DFT results

r2SCAN meta-GGA gives Ca3Pb3Ir2O12 [P1, no. 1] a formation enthalpy of -1.73 eV per atom.
r2SCAN with spin-orbit coupling gives PbCO3 [P213] a ΔE_valley (VBM, r2SCAN) of 0.000 meV.
DFT (PBE) gives Sr2HgSn [Fm-3m, no. 225] a crystal density of 6.17 g cm⁻³, an energy above the convex hull of competing phases of -50 meV atom⁻¹ and an energy of cohesion of 2.30 eV per atom.
PET-OMat, harmonic (on a structure that the potential relaxed and DFT didn't) predicts that alpha-ferric oxide has a lowest Γ-point optical phonon frequency from a machine-learned potential (negative if imaginary) of 166 cm⁻¹, an ω_max(Γ) (MLIP, no LO-TO splitting) of 634 cm⁻¹, a lowest phonon frequency at cell-doubling wavevectors from a machine-learning potential (negative if imaginary) of 124 cm⁻¹, a frequency of the most unstable phonon mode with a machine-learned interatomic potential (negative, or 0 if all modes are stable) of 0 cm⁻¹, a maximum phonon frequency (machine-learning potential) of 675 cm⁻¹ and an average vibrational frequency calculated with a machine-learned force field of 345 cm⁻¹. In the lab, Fe2O3 (R-3c) shows a highest zone-centre phonon of 614 cm⁻¹ (corundum-type alpha, powder, Raman).